At the DFT (PBEsol) level, Tm2CdS4 thiospinel shows a volume of 23.9 Å³/atom.
Measurements on AuTeI (P21/c) find a volume of 32.36 Å³/atom (diffraction). According to hybrid DFT (HSE06), AuTeI in P2_1/c, monoclinic has a volume of 36.7 Å³/atom.
Measurements on BaSe (Fm-3m) find a volume of 35.94 Å³/atom (diffraction). At the MS2 level, rock-salt BaSe shows a volume of 36.3 Å³/atom.
At the optB86b-vdW level, Rh2VSn in I4/mmm, tetragonal shows an E_form of -0.41 eV/atom.
Experimentally, FeGe (P213) has a volume of 12.89 Å³/atom (diffraction). According to hybrid DFT (HSE06), hexagonal FeGe in P6/mmm has a volume of 15.7 Å³/atom.
According to AM05, LaTi2Al20 in Fd-3m, cubic has an E_form of -0.24 eV/atom.
Experimentally, RbF (Fm-3m) has a band gap of 10.3 eV (NaCl structure). At the GLLB-SC level, rock-salt RbF in Fm-3m, cubic (on the r2SCAN structure) shows a theoretical direct band gap of 11.53 eV.
At the DFT (LDA) level, Rh2Si in Pnma shows a spin magnetic moment of Rh of 0.00 Bohr magnetons.
Measurements on PtSi (Pnma) find a = 5.577 Å (diffraction, on the paper's own axes). According to DFT (PBE), orthorhombic PtSi in Pnma, orthorhombic has a lattice constant a of 5.663 angstrom, a b-axis lattice constant of 3.628 angstrom and a cell length c of 5.990 angstrom.
Experimentally, AgGaS2 (I-42d) has a volume of 21.15 Å³/atom (diffraction). At the rev-vdW-DF2 level, chalcopyrite AgGaS2 shows a volume of 21.7 Å³/atom.
In experiments on ScB2 (P6/mmm), the formation enthalpy is -63.3 kcal/mol, or -0.915 eV/atom (298 K). According to revPBE+D3, AlB2-type ScB2 has an E_form of -0.97 eV/atom.
At the CAM-B3LYP level, KY(TeO3)2 in Pnma, orthorhombic (on the r2SCAN structure) shows a theoretical direct band gap of 7.24 eV.
According to LC-ωPBE, orthorhombic LaFeO3 in Pnma, orthorhombic (on the r2SCAN+U structure) has a theoretical direct band gap of 8.89 eV.
Experimentally, Ni2B (I4/mcm) has a volume of 8.82 Å³/atom (diffraction). At the PBE0 level, Ni2B in I4/mcm, tetragonal shows a volume of 8.5 Å³/atom.
As measured, RuSe2 (Pa-3) has a = 5.933 Å (pyrite). At the HSEsol level, RuSe2 in Pa-3, cubic shows a lattice constant a of 5.885 angstrom.
At the PBE0 level, t-Na3SbS4 shows a highest zone-centre mode frequency (LO/TO splitting included) of 414 cm⁻¹.
As measured, IrSi (Pnma) has a = 5.546 Å (powder, on the paper's own axes). At the SCAN level, orthorhombic IrSi shows a lattice constant a of 5.493 angstrom, a b-axis lattice constant of 3.273 angstrom and a cell length c of 6.195 angstrom.
In the lab, Eu (bcc, Im-3m) shows an ordered moment of 5.9 μB (for Eu, neutron diffraction). According to B3LYP, Eu in Im-3m, cubic has a spin magnetic moment of Eu of 7.19 Bohr magnetons.
In the lab, BiI3 (R-3) shows an optical gap of 2.06 eV (the lowest bright exciton, at 50 K, by optical reflectance, on a single crystal). At the hybrid DFT (HSE06) level, rhombohedral BiI3 shows a theoretical E_gap of 3.23 eV.
Measurements on BiTeI (P3m1) find a = 4.31, c = 6.83 Å (CdI2 type (C6)). According to DFT (PBE), BiTeI in P3m1, trigonal has a cell length c of 7.586 angstrom.
Experiment gives Th2S3 (Pnma) a = 10.99, b = 3.96, c = 10.85 Å (diffraction, on the paper's own axes). According to hybrid DFT (HSE06), Th2S3 in Pnma, orthorhombic has a lattice constant a of 10.778 angstrom, a b-axis lattice constant of 3.874 angstrom and a cell length c of 11.092 angstrom.
Experimentally, ZrAl3 (I4/mmm) has a = 4.01, c = 17.32 Å (tetragonal). According to HSE06+D3, tetragonal ZrAl3 has a lattice constant a of 3.936 angstrom and a cell length c of 16.956 angstrom.
At the DFT (PBEsol) level, EuAuSb in P6_3/mmc, hexagonal shows a longitudinal sound speed c_l of 3.10 km s⁻¹, a transverse sound velocity v_t of 1.70 km s⁻¹ and a characteristic Debye temperature Θ of 190 K.
At the rev-vdW-DF2 level, cubic Laves phase LuAl2 in Fd-3m, cubic shows an E_form of -0.49 eV/atom.
At the hybrid DFT (HSE06) level, perovskite YTiO3 in Pnma, orthorhombic (remark: the highest of several in any direction) shows a ν_LO(Γ) of 693 cm⁻¹.
According to vdW-DF-cx, CaZnOS in P6_3mc, hexagonal has an E_form of -1.97 eV/atom.
Measurements on Bi2MnTe4 (R-3m) find a band gap of 0.17 eV (single crystal, 30 K, infrared interband onset). At the PBE+U level, Bi2MnTe4 in R-3m, rhombohedral shows a theoretical E_gap of 0.87 eV.
In the lab, Ag2Mo2O7 (P-1) shows a smallest direct gap of 2.71 eV (diffuse reflectance). At the r2SCAN+D4 level, Ag2Mo2O7 in P-1, triclinic shows a theoretical direct band gap of 2.04 eV.
According to PBE+D3, WAl4 in Cm, monoclinic has a volume of 15.6 Å³/atom.
As measured, PtS (P42/mmc) has a volume of 18.36 Å³/atom (diffraction). At the OFR2 level, PtS in P4_2/mmc, tetragonal shows a volume of 18.5 Å³/atom.
Measurements on RhSe2 (Pa-3) find a = 5.982 Å (diffraction). At the r2SCANh level, pyrite-type RhSe2 in Pa-3 shows a lattice constant a of 6.044 angstrom.
As measured, K3Ta2AsS11 (Cc) has a volume of 24.22 Å³/atom (100 K, diffraction). According to DFT (PBE), K3Ta2AsS11 in Cc, monoclinic has a volume of 26.8 Å³/atom.